Computed values

We ran PBEsol on FeCaSi$_{2}$O$_{6}$ (C2/c, #15) (-2% biaxial strain in the (100) plane) and found that its volume is 10.8 Å³ per atom. As measured, unstrained FeCaSi2O6 (C2/c) has a volume of 11.23 Å³/atom (100 K, diffraction). When ilmenite-type MgSiO$_{3}$ is calculated with LDA, the volume is 8.6 Å³ per atom. As measured, it has a volume of 8.75 Å³/atom (diffraction). We ran PBEsol on SbS$_{2}$F (P4$_{2}$/mmc, #131) and found that its volume is 27.7 Å³ per atom. We ran RPBE on GePbCSn (P3m1) (-1.5% biaxial strain in the (0001) plane) and found that its volume is 25.4 Å³ per atom. We ran PBE on TiSnO$_{2}$ (P$\bar{6}$, #174) and found that its volume is 14.7 Å³ per atom. When ordered K$_{0.5}$Li$_{0.5}$TaO$_{3}$ (R32, #155) is calculated with PBEsol, the volume is 12.0 Å³ per atom. When NiCuAl6 (P-6m2) (at 12 GPa) is calculated with EAM (force field), the volume is 14.0 Å³ per atom. We ran PBEsol on theta-TaN (P$\bar{6}$m2, #187) (+0.5% biaxial strain in the (0001) plane) and found that its volume is 10.7 Å³ per atom. As measured, unstrained TaN (P-6m2) has a volume of 10.78 Å³/atom (diffraction). We ran PBE+U on NiPdCsF$_{5}$ (Imma, #74) and found that its volume is 16.9 Å³ per atom. We ran PET-MAD-S 1.6 (machine-learned potential) on MgCu2 (Fd-3m) and found that its volume is 14.0 Å³ per atom. In the lab, it shows a volume of 14.42 Å³/atom (diffraction). When WSi (Cmmm) is calculated with LAK, the volume is 14.4 Å³ per atom. We ran PBEsol on Hf$_{2}$PbCaO$_{6}$ (Amm2, #38) (at 5 GPa) and found that its volume is 12.9 Å³ per atom. We ran PBE on beta-PdBi (-0.5% biaxial strain in the (001) plane) and found that its volume is 21.9 Å³ per atom. Measurements on unstrained PdBi (Cmc21) find a volume of 20.90 Å³/atom (diffraction). We ran PBEsol on CoMoSi (F$\bar{4}$3m, #216) and found that its volume is 13.8 Å³ per atom. We ran r2SCAN on Ni$_{3}$WGeSi$_{3}$ (Pm, #6) and found that its volume is 13.0 Å³ per atom. When ordered Hf$_{0.5}$Zr$_{0.5}$GeO$_{4}$ (I$\bar{4}$, #82) (-1% uniaxial strain along [110]) is calculated with PBE, the volume is 10.6 Å³ per atom. When VTaCN (Pmm2, #25) (-1.5% uniaxial strain along [100]) is calculated with PBE, the volume is 10.0 Å³ per atom. When Li2TaNbO6 (R3) (at 1.5 GPa) is calculated with LDA, the volume is 10.1 Å³ per atom. We ran rev-vdW-DF2 on AlGa3P2Sb2 (Cm) and found that its volume is 23.6 Å³ per atom. We ran PET-OMAD-S (machine-learned potential) on HfZrN2 (R-3m) (-2.25% biaxial strain in the (0001) plane) and found that its volume is 11.3 Å³ per atom. When Si$_{2}$CGe (R3m, #160) is calculated with GFN1-xTB (tight binding), the volume is 17.6 Å³ per atom. When sanmartinite (WZnO$_{4}$) (+1% biaxial strain in the (100) plane) is calculated with PET-OMat-S+D3(BJ) (machine-learned potential), the volume is 11.4 Å³ per atom. In experiments on unstrained WZnO4 (P2/c), the volume is 11.07 Å³/atom (293 K, diffraction). We ran MACE-MPA-0 (machine-learned potential) on VTi$_{2}$Hf$_{2}$N$_{5}$ (C2/m, #12) (+2% biaxial strain in the (001) plane) and found that its volume is 10.7 Å³ per atom. We ran r2SCAN on wurtzite AlSb (P63mc) (-2.25% biaxial strain in the (10-10) plane) and found that its volume is 28.6 Å³ per atom. When unstrained AlSb (F-43m) is measured, the volume is 28.86 Å³/atom (diffraction).